Formula & Space group & Case & experimental value & Functional & Remark & Result \\
\hline
BaCaW2O8 & I-4 & at a pressure of 15 GPa & - & r2SCAN & - & harmonic mean of the directional hole effective masses 1.662 m0 \\
SnSi3O8 & Fmm2 & - & - & MACE-MPA-0 (machine-learned potential) & without LO-TO splitting & highest optical phonon frequency at Γ 1154 cm-1 \\
Pb2ZrHfO6 & Pmm2 & (001) in-plane biaxial strain of +2% & - & MACE-MPA-0 (machine-learned potential) & - & strain energy E_s 8.125 meV/atom; average in-plane stress (tensile positive) 4.392 GPa \\
wurtzite MgTe & P63mc & +1.5% biaxial strain in the (0001) plane & - & optB88-vdW & without LO-TO splitting & highest optical phonon frequency at Γ 256 cm-1 \\
L12 trinickel silicide & - & +2% biaxial (001) strain at constant perpendicular cell length & - & PBEsol & - & average nearest-neighbor distance ⟨d_NN⟩ 2.472 Å; shortest Ni–X distance (X in the first shell) 2.472 Å; first-shell Ni bond distance (max.) 2.496 Å \\
CuCoPtNi & Pmmm & (100) in-plane biaxial strain of -0.75% & - & LDA & - & volume 11.5 Å³ per atom \\
K4As3 & Cmcm & - & - & PBE & - & volume 34.1 Å³ per atom \\
WSeTe & - & 2D slab, in-plane ε_xx = ε_yy = +2.4% & - & PBE & - & average nearest-neighbor distance ⟨d_NN⟩ 2.637 Å; thickness between the outermost atoms 3.437 Å; shortest Te–X distance (X in the first shell) 2.742 Å; first-shell Te bond distance (max.) 2.742 Å \\
NbSi3C2Ge2 & Cm & - & - & PET-OMAD-S (machine-learned potential) & - & incompressibility 135 GPa \\
NaLi2VF6 & P2_1/c & - & - & PBE+U & - & net magnetic moment μ 0.20 μB per atom \\
AgScSe2 & P4/mmm & - & - & MACE-MPA-0 (machine-learned potential) & - & formation energy -0.97 eV/atom \\
rock-salt ZnO & Fm-3m & +1% uniaxial strain along [110] & unstrained ZnO (rock salt, Fm-3m): density 6.91 g/cm³ & PBEsol & - & density 6.899 g/cm³; average nearest-neighbor distance ⟨d_NN⟩ 2.126 Å; shortest O–X distance (X in the first shell) 2.126 Å; first-shell O bond distance (max.) 2.146 Å; average Poisson strain -0.323 % \\
platinum(IV) sulfide (PtS2) & Pa-3 & - & - & PBE & - & density of states within about 0.4 eV of the Fermi energy 0.643 states/eV per atom \\
L10 CoPd & - & magnetic moments reversed on every other (100) plane & CoPd (Fm-3m): saturation moment per atom 1.16 μB (extrapolated to 0 K and infinite field, magnetic induction) & PBEsol & - & net magnetic moment μ 0.00 μB per atom \\
In3AlSb2As2 & C2 & -0.8% biaxial strain in the (100) plane & - & MACE-MPA-0+D3(BJ) (machine-learned potential) & - & volume 29.7 Å³ per atom \\
Al5PAs3Sb & Imm2 & (001) in-plane biaxial strain of +1.2% & - & PBE & - & calculated direct band gap 1.098 eV \\
InAlO3 & R3c & (0001) in-plane biaxial strain of -2% & - & PBE & - & lattice constant a 5.095 Å; c lattice constant 13.71 Å; density 6.137 g/cm³; average nearest-neighbor distance ⟨d_NN⟩ 1.930 Å; shortest In–X distance (X in the first shell) 2.105 Å; first-shell In bond distance (max.) 2.283 Å \\
AuGaSSe & Cm & -1% biaxial strain in the (001) plane & - & r2SCAN+D3(BJ) & - & lattice constant a 10.07 Å; b 4.299 Å; c lattice constant 4.115 Å; density 7.062 g/cm³; average nearest-neighbor distance ⟨d_NN⟩ 2.372 Å; shortest Ga–X distance (X in the first shell) 2.313 Å \\
MgCd2SeTe2 & P3m1 & -2.4% strain along the [1-100] axis, no transverse cell relaxation & - & BLYP & - & strain energy E_s 3.711 meV/atom; uniaxial tensile stress (negative in compression) -1.377 GPa \\
Cs2AuInI6 & P4/mmm & - & - & PBE & - & density of states within about 0.2 eV of the Fermi energy 0.118 states/eV per atom \\
SiGe7 & P-43m & - & - & PBE & - & volume 23.4 Å³ per atom \\
Y2ScInN4 & I4/mmm & - & - & PBE & - & incompressibility 161 GPa \\
ZrPtGe & F-43m & - & - & PBEsol & - & incompressibility 157 GPa \\
RbCrGeO4 & P6_3 & - & - & r2SCAN & - & net magnetic moment μ 0.00 μB per atom \\
Cs2Sn2Cl3Br3 & P4mm & (110) in-plane biaxial strain of +0.8% & unstrained CsSnCl1.5Br1.5 (alloy, Pm-3m): band gap 2.26 eV (diffuse reflectance) & HSE06@PBE & - & calculated direct band gap 1.216 eV \\
ScCu2AlO4 & C2/m & - & - & PBEsol & - & volume 11.3 Å³ per atom \\
Ge2BiSbTe5 & R3m & +3% [11-20]/[0001] shear strain & - & optB88-vdW & - & strain energy E_s 0.870 meV/atom; shear stress τ 0.260 GPa \\
PtGe2Se3 & Immm & - & - & SevenNet-l3i5 (machine-learned potential) & without LO-TO splitting & highest optical phonon frequency at Γ 150 cm-1 \\
WTiSi2 & Pmm2 & (001) in-plane biaxial strain of +1% & - & PBE & - & density of states within about 0.2 eV of the Fermi energy 0.407 states/eV per atom; average band velocity magnitude at E_F 5.962 10⁵ m/s \\
Sn2Ge3SiN8 & Cm & - & - & r2SCAN & - & harmonic mean of the directional hole effective masses 0.887 m0 \\
Ga6P3As2Sb & Cm & +2% biaxial (010) strain at constant perpendicular cell length & - & PBEsol & - & strain energy E_s 8.944 meV/atom; average in-plane stress (tensile positive) 3.202 GPa \\
TaNb2P3 & P-6m2 & - & - & LDA & - & volume 15.3 Å³ per atom \\